DFT results

With SevenNet-0 (machine-learned potential), we obtain for Cu1 Ni1 Pt1 (P3m1) a volume of 13 Å³/atom. Calculations on C₁₈H₈B₂N₄O₄ (P1̄) (pressurized to 2 GPa) with HSE06+D3(BJ) yield a volume of 10 Å³/atom. In the lab, C18H8B2N4O4 (P-1) at ambient pressure shows a volume of 11.64 Å³/atom (173 K, diffraction). Calculations on Pd5AuBi4 (Immm) with MACE-MPA-0 (machine-learned potential) yield a volume of 22 Å³/atom. With r²SCAN, we obtain for Co1 Si1 Ti1 (Pnma) (pressurized to 4 GPa) a volume of 13 Å³/atom.